## tetragonal Mn2GeSn [#123]
HSE06 results
remark: not the ground state
net spin moment: 1.63 μB per atom

## tetragonal Y2PdMn3Ga4 [#115]
PBEsol results
net spin moment: 0.94 μB per atom

## tetragonal Au2CoSn [#123]
optB88-vdW+SOC results
net spin moment: 0.37 μB per atom

## tetragonal Fe6GaTl [#123]
LAK results
net spin moment: 1.97 μB per atom

## tetragonal Mn4CoAl5 [#123]
SOGGA11 results
net spin moment: 0.90 μB per atom

## γ′-TiCo3
LDA results
net spin moment: 0.00 μB per atom

## tetragonal La3Cr2N6 [#139], ferromagnetic (110) sheets with alternating magnetization
r2SCAN results
net spin moment: 0.00 μB per atom

## cubic MnCo7 [#229]
r2SCAN results
net spin moment: 2.11 μB per atom

## orthorhombic Mn5Pt [#65], strained +1.12% in shear between [001] and [100]
LDA (VWN) results
net spin moment: 0.00 μB per atom

## hexagonal Co3Ni [#187], biaxially strained by +1% in the (0001) plane
rSCAN results
net spin moment: 1.48 μB per atom

## rhombohedral Mo2Co3Ag2 [#160]
r2SCAN results
net spin moment: 0.73 μB per atom

## orthorhombic Co2Te [#63]
r²SCAN+rVV10 results
net spin moment: 1.04 μB per atom

## rhombohedral Zr2VFe3 [#166], uud state
PBEsol+SOC results
net spin moment: 0.00 μB per atom

## trigonal TiMnTe4 [#164]
rev-vdW-DF2+SOC results
net spin moment: 0.44 μB per atom

## cubic GdVO3 [#221], at the lattice parameters of PrVO3
PBEsol+U+SOC results
remark: doubtful
net spin moment: 1.51 μB per atom

## monoclinic CrRh2Se4 [#12], uud state
PBEsol results
net spin moment: 0.14 μB per atom

## YCo2P2 [I4/mmm]
LDA results
net spin moment: 0.20 μB per atom

## Sr2IrBiO6 [P-1]
LDA results
remark: not the ground state
net spin moment: 0.07 μB per atom

## tetragonal La2MnO4 [#139]
r2SCAN results
net spin moment: 0.66 μB per atom

## RuAlCo [Pmm2]
LDA results
remark: not the ground state
net spin moment: 0.20 μB per atom

## monoclinic Mg2MnCl6 [#12], FM state
B3PW91 results
net spin moment: 0.56 μB per atom

## hexagonal MoCo3 [#187]
WC results
net spin moment: 0.92 μB per atom

## cubic TiMnFe4 [#216]
r2SCAN results
remark: doubtful
net spin moment: 1.90 μB per atom

## FePt2Cd [P4/mmm]
N12 results
net spin moment: 0.85 μB per atom

## CrSBr [C2/m]
HSE06 results
net spin moment: 1.00 μB per atom
expt.: CrSBr (orthorhombic layered van der Waals, Pmmn): saturation moment per atom = 0.9167 μB (single crystal, in a saturating field, magnetization)

## tetragonal Bi2VAlO6 [#123]
PBEsol+SOC results
net spin moment: 0.15 μB per atom

## tetragonal LaMnPtGe2 [#119], (001) plane strained biaxially by -3%, remaining dimensions unchanged
PBEsol results
net spin moment: 0.00 μB per atom

## monoclinic CaCoF5 [#12]
CAM-B3LYP results
net spin moment: 0.00 μB per atom

## monoclinic NiFe2Se4 [#12]
LDA+SOC results
net spin moment: 0.50 μB per atom

## cubic plutonium monotelluride [#221]
mBEEF results
net spin moment: 3.00 μB per atom

## Fe2Te [C2/m]
PBEsol results
net spin moment: 1.49 μB per atom

## rhombohedral Mn2NiMoO6 [#146], at 6 GPa
PBEsol results
remark: doubtful
net spin moment: 0.59 μB per atom